Calculated properties

We ran DFT (PBE) on Al1 As6 Ga5 in R3, no. 146 and found that its lattice parameter a is 7.012 Å and its lattice constant c is 40.02 Å. When Mo1 Se3 Ta1 Te1 in P3m1, no. 156 is calculated with PBE+D3(BJ), the lattice parameter a is 3.408 Å and the lattice constant c is 12.84 Å. We ran DFT (PBEsol) on As6 Ga5 In1 in Pm, no. 6 and found that its lattice parameter a is 7.018 Å, its cell parameter along the b axis is 4.049 Å and its lattice constant c is 9.928 Å. We ran DFT (PBEsol) on Ge substituting for As (next to 3 Al and 1 Ga) in Ga2AlAs3 in P3m1 (1 in 12) and found that its lattice parameter a is 4.021 Å, its lattice constant c is 9.888 Å, its mean distance between the dopant and its 4 nearest neighbours is 2.451 Å and its lattice volume change on a per-atom basis is 0.328 %. When WN2 (hexagonal) is measured, the density is 7700 kg/m³. When WN2 in P63/mmc is calculated with DFT (PBE), the lattice parameter a is 2.932 Å, the lattice constant c is 7.793 Å, the ρ is 12.12 g cm⁻³, the mean distance to the closest neighbouring atom is 1.638 Å and the minimum interatomic distance is 1.406 Å. When InGa3As2Sb2 in R3m is calculated with DFT (PBE), the lattice parameter a is 4.315 Å and the lattice constant c is 42.26 Å. We ran DFT (PBEsol) on a Pt atom occupying a Ni lattice site in B2 NiMn in Pm-3m, no. 221 (25% Pt) and found that its lattice parameter a is 2.933 Å, its mean distance between the dopant and its 8 nearest neighbours is 2.540 Å and its lattice volume change on a per-atom basis is 6.692 %. When a Cl atom occupying a N lattice site (site 1 of 3) in C1 N3 Zr4 in P2/m, no. 10 (1 in 12) is calculated with r2SCAN meta-GGA, the lattice parameter a is 5.597 Å, the cell parameter along the b axis is 3.237 Å, the lattice constant c is 5.609 Å, the mean distance between the dopant and its 6 nearest neighbours is 2.517 Å and the lattice volume change on a per-atom basis is 3.046 %. We ran DFT (PBE) on Ge3 Si7 in Cm, no. 8 and found that its lattice parameter a is 13.03 Å, its cell parameter along the b axis is 3.929 Å and its lattice constant c is 9.623 Å. When a Fe atom occupying a Sn lattice site in Ge3 Si2 Sn1 in P3m1, no. 156 (1 in 4) is calculated with DFT (PBEsol), the lattice parameter a is 3.959 Å, the lattice constant c is 9.990 Å, the mean distance between the dopant and its 4 nearest neighbours is 2.295 Å and the lattice volume change on a per-atom basis is -4.022 %. When MgZn3O4 in Cm is calculated with r2SCAN meta-GGA, the lattice parameter a is 21.50 Å, the cell parameter along the b axis is 3.254 Å, the lattice constant c is 5.612 Å, the ρ is 4.981 g cm⁻³, the mean distance to the closest neighbouring atom is 1.969 Å and the conventional unit cell angle β is 105.1 °. When As1 Pt1 Sr1 (P63/mmc) is measured, a = 4.246, c = 8.967 Å (modified Ni2In type). When As1 Pt1 Sr1 in P63/mmc, no. 194 is calculated with r2SCAN meta-GGA, the lattice parameter a is 4.264 Å and the lattice constant c is 9.038 Å. We ran rev-vdW-DF2 on Bi substituting for Mo in WMoTe4 in P-3m1 (1 in 6) and found that its lattice parameter a is 3.595 Å, its mean distance between the dopant and its 6 nearest neighbours is 3.038 Å and its lattice volume change on a per-atom basis is 3.056 %. Experiment gives CsPbI3 (Pnma) a = 10.45, b = 4.796, c = 17.76 Å (295 K, diffraction, on the paper's own axes). When yellow-phase CsPbI3 is calculated with DFT (PBEsol), the lattice parameter a is 10.43 Å, the cell parameter along the b axis is 4.763 Å, the lattice constant c is 17.64 Å, the ρ is 5.462 g cm⁻³, the mean distance to the closest neighbouring atom is 3.294 Å and the minimum interatomic distance is 3.079 Å. We ran DFT (PBE) on W substituting for Sc in rock-salt ScN in Fm-3m (1 in 16) and found that its lattice parameter a is 4.486 Å, its mean distance between the dopant and its 6 nearest neighbours is 2.152 Å and its lattice volume change on a per-atom basis is -1.625 %. We ran DFT (PBEsol) on an In atom occupying a Si lattice site in β-Si3N4 (1 in 12) and found that its lattice parameter a is 7.743 Å, its lattice constant c is 2.959 Å, its mean distance between the dopant and its 4 nearest neighbours is 2.020 Å and its lattice volume change on a per-atom basis is 4.794 %.